First-principles data

PBE+D3(BJ) run on SnSSe (P2/m) (remark: without LO-TO splitting) finished: highest-frequency Γ mode without LO–TO splitting = 303 cm-1
SevenNet-l3i5 (machine-learned potential) run on Sn7Si3 (R3m) (remark: without LO-TO splitting) finished: highest-frequency Γ mode without LO–TO splitting = 405 cm-1
GGA-PBEsol run on Ca2ZrTiO6 (Amm2) (remark: without LO-TO splitting) finished: highest-frequency Γ mode without LO–TO splitting = 800 cm-1
GGA-PBEsol run on Ag3In (P-3m1), +1.2% biaxial strain in the (0001) plane (remark: without LO-TO splitting) finished: highest-frequency Γ mode without LO–TO splitting = 168 cm-1
GGA-PBEsol run on VSe2, two-dimensional structure, in the unit cell of NbSe2 (remark: without LO-TO splitting) finished: highest-frequency Γ mode without LO–TO splitting = 322 cm-1
MACE-MPA-0 (machine-learned potential) run on In3GaTe4 (I422) (remark: without LO-TO splitting) finished: highest-frequency Γ mode without LO–TO splitting = 181 cm-1
MACE-MPA-0 (machine-learned potential) run on FeNiB (Amm2) (remark: without LO-TO splitting) finished: highest-frequency Γ mode without LO–TO splitting = 515 cm-1
MACE-MPA-0 (machine-learned potential) run on Ag2S (Cmcm) (remark: doubtful: it relaxed to a cell whose proportions differ from the given one's by over 8%; without LO-TO splitting) finished: highest-frequency Γ mode without LO–TO splitting = 319 cm-1
GGA-PBE run on w-BN, under biaxial strain of -1.5% in the (0001) plane (remark: without LO-TO splitting) finished: highest-frequency Γ mode without LO–TO splitting = 1131 cm-1; vs experiment: unstrained BN (hexagonal, AA' stacking, P63/mmc): highest zone-centre phonon = 1366 cm⁻¹ (Raman spectroscopy)
PET-OMat-S (machine-learned potential) run on ZrTi (Pm-3m), pressure: 10 GPa (remark: without LO-TO splitting) finished: highest-frequency Γ mode without LO–TO splitting = 234 cm-1
DFT-LDA run on α-TiNBr, under biaxial strain of -0.75% in the (001) plane (remark: without LO-TO splitting) finished: highest-frequency Γ mode without LO–TO splitting = 692 cm-1
DFT-LDA run on WMoSe4 (P-6m2), under biaxial strain of -1.2% in the (0001) plane (remark: without LO-TO splitting) finished: highest-frequency Γ mode without LO–TO splitting = 353 cm-1
SevenNet-l3i5+D3(BJ) (machine-learned potential) run on Sn2LaTaO6 (C2/m) (remark: without LO-TO splitting) finished: highest-frequency Γ mode without LO–TO splitting = 740 cm-1
GFN1-xTB (tight binding) run on Sn2GeSi (Pmm2), under biaxial strain of -2% in the (001) plane (remark: without LO-TO splitting) finished: highest-frequency Γ mode without LO–TO splitting = 350 cm-1
PET-OMat-S (machine-learned potential) run on KAg2BN2 (I4/mmm) (remark: without LO-TO splitting) finished: highest-frequency Γ mode without LO–TO splitting = 1617 cm-1
PET-OMat-S (machine-learned potential) run on InBNAs (P3m1) (remark: without LO-TO splitting) finished: highest-frequency Γ mode without LO–TO splitting = 876 cm-1